{"compound": "ferroelectric LiNbO3", "space_group": "R3c", "system": "started as Cc", "method": "DFT (PBE)", "theoretical density [g/cm^3]": 4.506, "mean nearest-neighbour distance [angstrom]": 1.924, "cell length a [angstrom]": 5.190, "c [angstrom]": 14.02, "d_min(Nb–any atom) [angstrom]": 1.884, "measured": "density = 4.65 g/cm³ (congruent composition), a = 5.148, c = 13.863 Å (trigonal, 298 K)"}
{"compound": "ordered InP₀.₅As₀.₅", "space_group": "P3m1", "method": "r2SCAN+D3(BJ)", "remark": "doubtful: it includes the strain energy of another functional's geometry", "formation energy from the elements [eV/atom]": -0.4}
{"compound": "AgRu", "space_group": "Pmma", "method": "PW91", "calculated band gap [eV]": 0.0}
{"compound": "CaPbHf₂O₆", "space_group": "Amm2", "system": "pressurized to 2.5 GPa", "method": "mBJ", "calculated band gap [eV]": 4.3}
{"compound": "Ca₃Ag₃PAs₂", "space_group": "P-6", "method": "DFT (PBEsol)", "average volume per atom [Å³/atom]": 20}
{"compound": "VC (vanadium carbide)", "space_group": "P-6m2", "system": "(0001) in-plane biaxial strain of +1%", "method": "WC", "magnetic moment [μ_B/atom]": 0.3}
{"compound": "Ga₂ScAlO₆", "space_group": "R-3", "method": "HSE03", "calculated min. direct gap [eV]": 5.329}
{"compound": "CdZnO2", "space_group": "P3m1", "system": "+1% biaxial strain in the (0001) plane", "method": "DFT (PBE)", "lowest optical phonon frequency at Γ (imaginary shown as negative) [cm⁻¹]": 70.77}
{"compound": "MoSeTe", "space_group": "P3m1", "method": "PBE0@PBE", "calculated band gap [eV]": 1.2}
{"compound": "TaWC₂", "space_group": "P-6m2", "method": "WC", "electronic density of states near the Fermi level (within about 0.2 eV) [states/eV per atom]": 0.388, "mean Fermi velocity ⟨vF⟩ [10⁵ m/s]": 6.457}
{"compound": "SnPtSe₄", "space_group": "C2/m", "method": "PBE+D3(BJ)", "electronic density of states near the Fermi level (within about 0.2 eV) [states/eV per atom]": 0.126}
{"compound": "PbZnTe2", "space_group": "R-3m", "system": "at 3 GPa", "method": "DFT (PBEsol)", "electronic density of states near the Fermi level (within about 0.2 eV) [states/eV per atom]": 0.231, "mean Fermi velocity ⟨vF⟩ [10⁵ m/s]": 6.739}
{"compound": "ordered AlTe₀.₅Se₀.₅", "space_group": "P6₃mc", "method": "HSE06@PBE", "calculated min. direct gap [eV]": 2.015}
{"compound": "ordered TaAs₀.₅P₀.₅", "space_group": "Imm2", "system": "+2.25% uniaxial deformation along [100], cell otherwise fixed", "method": "PET-MAD-S 1.6 (machine-learned potential)", "strain energy [meV/atom]": 7.942, "uniaxial tensile stress (negative in compression) [GPa]": 6.731}
{"compound": "SrPbHf2O6", "space_group": "Pmm2", "method": "DFT (PBE)", "electron band mass [m0]": 1.07}
{"compound": "beta-LiAl", "space_group": "Fd-3m", "system": "+2% uniaxial strain along [001]", "method": "PBE+D3(BJ)", "lowest optical phonon frequency at Γ (imaginary shown as negative) [cm⁻¹]": 285.7}
{"compound": "cubic perovskite cesium cadmium fluoride", "method": "PET-MAD-S 1.6 (machine-learned potential)", "remark": "without LO-TO splitting", "highest Γ-point phonon frequency [cm⁻¹]": 379}
{"compound": "KAlRu₂O₆", "space_group": "Imm2", "system": "(001) in-plane biaxial strain of -0.5%", "method": "DFT (PBEsol)", "strain energy [meV/atom]": 0.544, "mean in-plane stress σ∥ (positive = tensile) [GPa]": -1.431}
{"compound": "rhombohedral vanadium sesquioxide", "system": "opposite spins on successive (10-10) layers", "method": "DFT (PBE)", "magnetic moment [μ_B/atom]": 0.0}
{"compound": "Ba2TiNbO6", "space_group": "P4/mmm", "method": "SevenNet-l3i5 (machine-learned potential)", "lowest optical phonon frequency at Γ (imaginary shown as negative) [cm⁻¹]": -85.53}
{"compound": "SnSi5C4Ge2", "space_group": "P3m1", "system": "-1.5% biaxial strain in the (10-10) plane", "method": "PET-MAD-S 1.6 (machine-learned potential)", "average volume per atom [Å³/atom]": 14}
{"compound": "WMoS2Se2", "space_group": "Pm", "system": "+1.5% biaxial strain in the (001) plane", "method": "HSE06@PBE", "calculated band gap [eV]": 1.2, "measured": "WMoS2Se2 (alloy, P63/mmc): optical gap = 1.74 eV (nanostructure, UV-Vis absorbance)"}
{"compound": "ordered TiSi₀.₅Ge₁.₅", "space_group": "C222", "method": "DFT (PBEsol)", "formation energy from the elements [eV/atom]": -0.5}
{"compound": "MnCuZnAl", "space_group": "P4mm", "method": "DFT (r2SCAN)", "magnetic moment [μ_B/atom]": 0.7}
{"compound": "CoNiAu₂Sn₄", "space_group": "C2/m", "system": "(001) in-plane biaxial strain of -1.5%", "method": "DFT (PBEsol)", "average volume per atom [Å³/atom]": 19}
{"compound": "rhombohedral antimony", "system": "(10-10) in-plane biaxial strain of -2%", "method": "vdW-DF-C09", "strain energy [meV/atom]": 4.900, "mean in-plane stress σ∥ (positive = tensile) [GPa]": -1.397}
{"compound": "Cd6S3Se2Te", "space_group": "P3m1", "system": "+1.5% biaxial strain in the (0001) plane", "method": "SevenNet-l3i5 (machine-learned potential)", "strain energy [meV/atom]": 2.964, "mean in-plane stress σ∥ (positive = tensile) [GPa]": 1.081}
{"compound": "Na3As-type lithium phosphide", "method": "DFT (PBE)", "average volume per atom [Å³/atom]": 15, "measured": "volume = 14.63 Å³/atom (167 K, diffraction)"}
{"compound": "TaSnPtS₆", "space_group": "P3m1", "system": "pressurized to 3 GPa", "method": "DFT (r2SCAN)", "electronic density of states near the Fermi level (within about 0.2 eV) [states/eV per atom]": 0.221}
{"compound": "Hf₃CoRu₂B₃", "space_group": "Amm2", "system": "(100) in-plane biaxial strain of +1%", "method": "DFT (PBEsol)", "d_max from Hf to its first coordination shell [angstrom]": 2.805, "strain perpendicular to the (100) plane [%]": -0.750}
{"compound": "RhCu3", "space_group": "Cmme", "method": "PET-OMat-S (machine-learned potential)", "lowest optical phonon frequency at Γ (imaginary shown as negative) [cm⁻¹]": -87.02}
{"compound": "In2Ga2P3As", "space_group": "R3m", "system": "+1.5% biaxial strain in the (0001) plane", "method": "GFN1-xTB (tight binding)", "average volume per atom [Å³/atom]": 25}